DFT results

GFN1-xTB (tight binding) predicts that AlAs3Ga2 (space group Imm2) (uniaxial strain ∥ [010]: +1.6%) has a volume per atom of 23.4 Å3/atom. SCAN predicts that marcasite-type RuSb2 ((001) biaxial strain, ε = -1.2%) has a volume per atom of 20.8 Å3/atom. Measurements on unstrained RuSb2 (Pnnm) find a volume of 21.05 Å³/atom (diffraction). PET-OMat-S (machine-learned potential) gives CoNiV6 (space group Pm-3) a volume per atom of 12.6 Å3/atom. MEAM (force field) predicts that FeMn2Ni (space group P4/mmm) has a volume per atom of 11.9 Å3/atom. DFT-PBEsol gives ordered Ga0.25Al0.75Sb (space group Pmm2) a volume per atom of 27.8 Å3/atom. rigid-ion Morse (force field) predicts that Cu2O (space group Pn-3m) ((110) biaxial strain, ε = +1.2%) has a volume per atom of 13.0 Å3/atom. Experimentally, unstrained Cu2O (Pn-3m) has a volume of 12.96 Å³/atom (diffraction). PET-OMat-S (machine-learned potential) predicts that Ca4GeN4 (space group P21/c) has a volume per atom of 15.8 Å3/atom. optB88-vdW gives NbSSe (space group P63mc) a volume per atom of 21.6 Å3/atom.